Computed values

compound, symmetry, case, experimental value, method, remark, result
Al3Au2IrZrHf2, Amm2, "Va_Au (q = 0), 36-atom supercell", -, DFT-HSE06, -, DOS within ~0.4 eV of EF 0.405 states/eV per atom
ZnPt9Ti2, P4/mmm, "Va_Pt (q = 0) (site 2 of 4), 24-atom supercell", -, r2SCAN+D3(BJ)-ATM, -, DOS within ~0.4 eV of EF 0.494 states/eV per atom
VWS3Te, P3m1, -, -, DFT-PBEsol, -, DOS within ~0.4 eV of EF 0.410 states/eV per atom; spin polarisation near the Fermi level -10.73 %; largest local magnetic moment (spin contribution) 0.982 Bohr magnetons
Ta2CN, P-6m2, -, -, OFR2, doubtful: it includes the strain energy of another functional's geometry, heat of formation -0.88 eV per atom
Zn2SiO4-V, Imma, -, "Zn2SiO4 (willemite, R-3): formation enthalpy = -1636.5 kJ/mol (298 K)", DFT (LDA), doubtful: it includes the strain energy of another functional's geometry, heat of formation -2.29 eV per atom
AlN, Fm-3m, "Au substituting for Al, 1 in 16", -, OFR2, -, total spin magnetic moment of the cell 1.999 Bohr magnetons; largest local magnetic moment (spin contribution) 0.717 Bohr magnetons
Zn9AgCo2, P4/mmm, "Ag_Co (q = 0), 48-atom supercell", -, DFT-PBEsol, -, DOS within ~0.4 eV of EF 0.424 states/eV per atom
TiZnBaSe4, P4/nbm, -, -, GLLB-SC, -, electron effective mass m* 3.37 m₀
M-fergusonite NbSmO4, -, -, "b = 11.18 Å (powder XRD, on the paper's own axes)", DFT-PBEsol, -, lattice constant a 7.086 Å; cell length b 11.03 Å; unit-cell parameter c 5.094 Å; density ρ 6.763 g/cc; mean NN distance 1.965 Å; conventional-cell β 130.7 deg
TiCsTe2, C2/c, -, -, SCAN+rVV10, -, largest local magnetic moment (spin contribution) 0.942 Bohr magnetons
SnCd6Si5P9As3, P1, two solute atoms far from each other, -, DFT-r2SCAN, -, E(pair) − E(isolated defects) -0.037 eV
L12 FePd3, Pm-3m, -, saturation moment per atom = 1.147 μB (experimental moment per unit cell), GAM, -, net magnetization 1.08 Bohr magnetons per atom
NiK2O2, I4/mmm, "(110)-oriented surface, film thickness 11.1 Å", -, LDA+U, -, E_surf 0.34 J m-2
Sn3GeRuP4, P1, -, -, PET-OMat-S (machine-learned potential), -, heat of formation -0.14 eV per atom
Sn3Ge2Se10, P-3m1, "Pb_Sn (site 2 of 2), 1-in-9 replacement", -, SCAN+rVV10, doubtful: it includes the strain energy of another functional's geometry, substitutional energy 1.35 eV
PdSrAs, P6_3/mmc, "Cd_Pd, 1-in-8 replacement", -, WC, -, DOS within ~0.4 eV of EF 0.510 states/eV per atom
SnSiGe2Se8, C2, -, -, DFT-HSE06, -, arithmetic mean of the Voigt and Reuss shear moduli 11.65 GPa; Young's modulus E in the Hill approximation 28.59 GPa; ΔH_mix relative to SnGe3Se8 (C2) and SnSi3Se8 (C2) 1.117 meV/atom; isotropic Poisson ratio (VRH) 0.227; longitudinal wave velocity of the polycrystalline aggregate 2.753 km/s; transverse acoustic velocity vT in polycrystalline form 1.636 km/s
TaIr4Al5, P4/mmm, "Hf substituting for Ta, 1 in 4", -, DFT-HSE06, -, DOS within ~0.4 eV of EF 0.167 states/eV per atom
SnPb4S4Se, C2/m, "Va_S (q = 0) (next to 6 Pb), 30-atom supercell", -, DFT-r2SCAN, -, "avg. 1NN radial relaxation around the defect (+ outward, − inward) -0.114 Å; maximum change in position of a host atom 0.278 Å"
Rb2NaAsF6, Fm-3m, "Cd substituting for Na, 1 in 4", -, DFT-r2SCAN, doubtful, total spin magnetic moment of the cell 0.407 Bohr magnetons; largest local magnetic moment (spin contribution) 0.071 Bohr magnetons
MoW2TaAs6, Cm, "Va_W (q = 0) (6-fold site), 30 atoms per supercell, pure elements as reference", -, DFT-PBEsol, -, formation energy 1.94 eV
Cd2InSbO6, R3, -, -, GW (G₀W₀@PBE), -, calculated largest gap near EF 1.872 eV; calculated HOMO-LUMO gap 1.872 eV
MgSiPAs, I212121, -, -, DFT (LDA), doubtful: it includes the strain energy of another functional's geometry, heat of formation -0.36 eV per atom
PtSnSSe3, Cm, -, -, r2SCAN+D3(BJ), -, calculated energy gap 0.42 eV
NiSc7Br12, R-3, "Va_Br (q = 0) (site 2 of 2), 40 atoms per supercell, pure elements as reference", -, r2SCAN+rVV10, doubtful: it includes the strain energy of another functional's geometry, formation energy 4.20 eV
CuKTe, P6_3/mmc, "(11-20)-oriented surface, film thickness 8.8 Å", -, DFT-HSE06, -, mean NN distance 2.758 Å; film thickness t from the outermost nuclear positions 7.026 Å; shortest interatomic distance d_min 2.436 Å
In3Ga5Sb8, P-4m2, "neutral In vacancy (site 2 of 2), 32-atom cell, from the pure elements", -, DFT-HSE06, doubtful: it includes the strain energy of another functional's geometry, formation energy 3.01 eV
Hg3Cd5Se6Te2, P1, "Va_Cd (q = 0) (site 4 of 5), 32-atom supercell", -, DFT-PBEsol, -, calculated HOMO-LUMO gap 0.000 eV
OsKF6, R-3, -, -, BEEF-vdW, -, largest local magnetic moment (spin contribution) 2.224 Bohr magnetons
Ga5CoSr, P4/mmm, "Ba_Sr, 1-in-4 replacement", -, DFT-r2SCAN, -, substitutional energy 0.90 eV
CoHfSi3, Cmmm, "(100)-oriented surface, film thickness 7.6 Å", -, vdW-DF-cx, -, work function Φ 4.49 eV
Zn3SrSb3, R-3, "Zn_Sb (q = 0), 28-atom supercell", -, DFT-r2SCAN, -, "avg. 1NN radial relaxation around the defect (+ outward, − inward) 0.240 Å; maximum change in position of a host atom 0.460 Å"